First-principles data

crystal & symmetry & system & functional & remark & result & measured \\
\hline
ZnCaSi3O8 & #2 & - & Boltzmann equation in the hybrid HSE06 & - & wave-like tunneling fraction of κ_L at room temperature from the Boltzmann transport equation with HSE06 13.95 %; κ_ph anisotropy ratio (max/min, 300 K, HSE06-BTE) 1.60; κ_L along the lowest-κ_L direction (HSE06, 300 K) 2.60 W m⁻¹ K⁻¹; HSE06 mean relative line width of the phonon modes at room temperature from the Peierls-Boltzmann equation 2.60 %; HSE06-BTE ⟨κ_l⟩ at room temperature 3.33 W m⁻¹ K⁻¹ & - \\
dimorphite (As4S3) & Pnma & - & r²SCAN+D4 & - & highest Γ-point phonon frequency without LO–TO splitting 380 1/cm; position of the strongest IR band 365 1/cm; fraction of the total IR intensity in the strongest line 28 %; maximum IR mode intensity 103 km/mol per formula unit; volume-normalized sum of all IR mode intensities 1.95 km/mol per Å³ & highest zone-centre phonon = 368 cm⁻¹ (Raman) \\
cubic In2O3 & - & - & r2SCAN & - & bulk modulus B 169 GPa & bulk modulus = 184 GPa (powder, synchrotron XRD in diamond anvil cell at room temperature) \\
Cu3O2H2F4 & #14 & - & r2SCAN & - & ΔE (1st peak − 1st inflection point) 0.4 eV & - \\
Y6OsO12 & R-3 & - & r2SCAN & the magnetic order is undecided & highest magnetic moment on any atom 0.91 μB; magnetization 0.09 T; energetic preference for ferromagnetism over the lowest-lying alternative ordering -1 meV per magnetic atom & - \\
MgGeP2 & I-42d & carriers: holes & full matrix elements in PBEsol, on HSE06's bands & - & μ_h from full matrix elements 310 cm2/V·s & - \\
VMg2O3 & #139 & temperature: 300, mass of: V, mass: 24.3 & Boltzmann equation in r²SCAN+U, with V's mass set to 24.3 & - & mean relative phonon linewidth at room temperature (BTE, r2SCAN+U, one element's mass changed) 0.68 %; fraction of κ_L due to wave-like tunneling at room temperature from the r2SCAN+U Boltzmann transport equation with one element's atomic mass altered 1.23 %; τ_4ph⁻¹/τ_tot⁻¹ of heat-carrying modes (300 K, BTE, r²SCAN+U, modified mass for one element) 11.1 %; mean free path above which phonons carry half of the heat at room temperature (Boltzmann transport equation, r²SCAN+U, altered mass for one element) 35.7 nm & - \\
Al9Rh3Nd2 & #63 & - & PBEsol & - & bulk modulus B 123 GPa & - \\
TaMo3 & Pm-3n & (211) surface & r2SCAN & - & E_surf 3.04 J m⁻² & - \\
CrAgRb2Cl6 & #225 & - & r2SCAN & - & highest magnetic moment on any atom 2.75 μB; magnetization 0.00 T; energetic preference for ferromagnetism over the lowest-lying alternative ordering -4 meV per magnetic atom & - \\
chalcopyrite LiGaTe2 & I-42d & - & HSE06+D3 & - & calculated E_g 2.42 eV & band gap = 2.41 eV \\
Tb5GeTe4 & #12 & element: Te & r²SCAN+rVV10, harmonic & - & min ω_opt(Γ) (r2SCAN, < 0 if imaginary) 57 1/cm; r2SCAN wavenumber of the highest optical mode at Γ excluding the non-analytical term 206 1/cm; softest cell-doubling zone-boundary phonon in r2SCAN (imaginary frequencies given as negative) 35 1/cm; r2SCAN most negative phonon frequency (0 if no imaginary modes) 0 1/cm; max. phonon freq. (r2SCAN) 206 1/cm; r²SCAN mean phonon frequency 111 1/cm & - \\